Crystal  Symmetry  Method  Remark  Result  lab value
zinc-blende InBi  -  r2SCAN  -  density ρ 6.973 g/cm3; average nearest-neighbor distance 2.926 Å; length of lattice vector a 6.757 Å; mean Bi–neighbor distance (4 nearest neighbors) 2.926 Å  -
PTeSe  C2/m  r2SCAN  -  density ρ 5.002 g/cm3; average nearest-neighbor distance 2.422 Å; length of lattice vector a 13.69 Å; unit-cell parameter b 3.862 Å; unit cell dimension c 6.498 Å; angle between the a and c axes of the conventional cell 113.4 °  -
ordered CuAl0.5Ga0.5I4  C2  HSE06  -  density ρ 4.250 g/cm3; average nearest-neighbor distance 2.577 Å; length of lattice vector a 9.243 Å; unit-cell parameter b 11.33 Å; unit cell dimension c 9.246 Å; angle between the a and c axes of the conventional cell 90.00 °  -
Zr3VC2N2  R-3m  r2SCAN  not the ground state; doubtful  density ρ 6.692 g/cm3; average nearest-neighbor distance 2.251 Å; length of lattice vector a 3.228 Å; unit cell dimension c 31.07 Å; average nearest-neighbor distance at the 6-coordinate Zr site 2.305 Å  -
Mo2CuRh  P4/mmm  r2SCAN  -  density ρ 10.59 g/cm3; average nearest-neighbor distance 2.657 Å; length of lattice vector a 3.758 Å; unit cell dimension c 3.978 Å; average nearest-neighbor distance at the 12-coordinate Cu site 2.710 Å  -
Cs2HgSnTe4  I-42m  PBEsol  -  density ρ 5.973 g/cm3; average nearest-neighbor distance 3.037 Å; length of lattice vector a 9.016 Å; unit cell dimension c 7.493 Å; average nearest-neighbor distance at the 10-coordinate Cs site 3.827 Å  -
SrPdAs  P63/mmc  r2SCAN  -  density ρ 6.272 g/cm3; average nearest-neighbor distance 2.760 Å; length of lattice vector a 4.280 Å; unit cell dimension c 8.975 Å; average nearest-neighbor distance at the 3-coordinate Pd site 2.471 Å  a = 4.242, c = 9.01 Å (295 K, powder XRD)
L12 Cu3Al  Pm-3m  r2SCAN  -  density ρ 7.467 g/cm3; average nearest-neighbor distance 2.577 Å; length of lattice vector a 3.644 Å; shortest interatomic distance involving Cu 2.577 Å  -
Zn6Se5O  P31m  r2SCAN  -  density ρ 5.423 g/cm3; average nearest-neighbor distance 2.250 Å; length of lattice vector a 6.699 Å; unit cell dimension c 6.327 Å; mean O–neighbor distance (4 nearest neighbors) 2.020 Å; mean Se–neighbor distance (4 nearest neighbors) 2.454 Å  -
Hf3TiC4  I4/mmm  r2SCAN  -  density ρ 10.96 g/cm3; average nearest-neighbor distance 2.271 Å; length of lattice vector a 4.577 Å; unit cell dimension c 9.133 Å; average nearest-neighbor distance at the 6-coordinate Ti site 2.275 Å  -
LuRu2Ga2B  P4/mmm  r2SCAN  -  density ρ 9.561 g/cm3; average nearest-neighbor distance 2.285 Å; length of lattice vector a 4.145 Å; unit cell dimension c 5.331 Å; average nearest-neighbor distance at the 2-coordinate Lu site 2.665 Å  -
ordered ZnS0.25Se0.5Te0.25  Amm2  r2SCAN  -  density ρ 5.150 g/cm3; average nearest-neighbor distance 2.419 Å; length of lattice vector a 4.044 Å; unit-cell parameter b 8.087 Å; unit cell dimension c 11.42 Å; mean Zn–neighbor distance (4 nearest neighbors) 2.478 Å  -